{"compound": "Pd₆MoSi₆", "space_group": "P6/mmm", "method": "r2SCAN+rVV10", "mean atomic volume [A^3/atom]": 14.6}
{"compound": "Hf₅TiN₆", "space_group": "P2/m", "method": "DFT-PBEsol", "mean atomic volume [A^3/atom]": 11.0}
{"compound": "KLi₂AuO₂", "space_group": "Imm2", "method": "DFT-PBE", "mean atomic volume [A^3/atom]": 16.0}
{"compound": "CaPbTi₂O₆", "space_group": "P4/mmm", "system": "under 2 GPa pressure", "method": "PBEsol+U", "mean atomic volume [A^3/atom]": 11.8}
{"compound": "In₈N₅As₃", "space_group": "Pm", "method": "DFT-PBE", "mean atomic volume [A^3/atom]": 20.3}
{"compound": "HfTiSn3S5Se5", "space_group": "P3m1", "system": "-2.25% biaxial strain in the (0001) plane", "method": "MACE-MPA-0+D3(BJ) (machine-learned potential)", "mean atomic volume [A^3/atom]": 22.1}
{"compound": "Ga", "space_group": "I4̄3d", "system": "biaxial ε∥ = -1%, (111) plane", "measured": "unstrained Ga (Cmcm): volume 18.68 Å³/atom (257 K, diffraction)", "method": "DFT-r2SCAN", "mean atomic volume [A^3/atom]": 17.6}
{"compound": "gamma-Si3N4", "space_group": "Fd-3m", "measured": "Si3N4 (P63/m): volume 10.39 Å³/atom (200 K, diffraction)", "method": "vdW-DF2", "mean atomic volume [A^3/atom]": 8.9}